Calculated properties

When tetragonal Ru-Ni-Cu-Al compound RuNi3CuAl5 [P4mm] is calculated with LDA, the near-Fermi-level density of states (DOS, window half-width ≈ 0.2 eV) is 0.328 states/eV per atom.
We ran GGA-PBEsol on rhombohedral InSbNi2O6 [R3] (ε_biax = +2% in the (0001) plane, all other strains zero) and found that its max. atomic spin moment m_s is 1.411 μ_B, its ΔE vs. the undeformed cell is 11.27 meV per atom and its average in-plane stress (tensile positive) is 7.904 GPa. Experimentally, unstrained InSbNi2O6 (trigonal corundum-related Ni3TeO6 type, R3) has an ordered moment of 1.89 μB (for Ni, 1.7 K, neutron powder diffraction).
When trigonal ZrSi3C2Ge2 [P3m1] is calculated with PET-MAD-S 1.6 (machine-learned potential) (remark: without LO-TO splitting), the highest phonon wavenumber at q = 0 (without LO–TO splitting) is 839 cm⁻¹.
We ran PBE+D3(BJ) on rhombohedral indium(II) telluride (InTe) [R3m] (using the InSe cell parameters) and found that its wavenumber of the lowest-lying optical phonon at the Brillouin zone centre (negative if imaginary) is 35.52 cm⁻¹.